Calculated properties

Ga3Al2P4As in Cm, (010) surface, 7.8 Å film; r2SCAN meta-GGA; electron affinity 4.20 eV
(10-10)-oriented wurtzite SiGe surface, 10.3 Å film with H-terminated surfaces; PBE0@PBE; electron affinity 3.03 eV
(11-20)-oriented BaAgAs surface in P6_3/mmc, hexagonal, d_slab = 4.6 Å; GGA-PBEsol; electron affinity 2.65 eV
(11-20)-oriented K4BePAs surface in R3m, rhombohedral, d_slab = 14.2 Å; HSE06 hybrid DFT; electron affinity 2.02 eV
(100)-oriented Sn2SSe surface in Pmn2_1, orthorhombic, d_slab = 4.1 Å; DFT-LDA; electron affinity 4.35 eV
wurtzite InN in P63mc, (10-10) surface, 6.1 Å film; vdW-DF-C09; electron affinity 4.46 eV [measured: InN (P63mc): electron affinity 5.7 eV]
(110)-oriented zinc-blende indium phosphide surface, d_slab = 16.6 Å; GGA-PBE; electron affinity 4.13 eV [measured: electron affinity 4.4 eV ((110) face, derived from the photoelectric threshold)]
Ge2SbInS5 in P3m1, trigonal, free-standing 2D crystal, 2L; r2SCAN+SOC (remark: doubtful); electron affinity 4.66 eV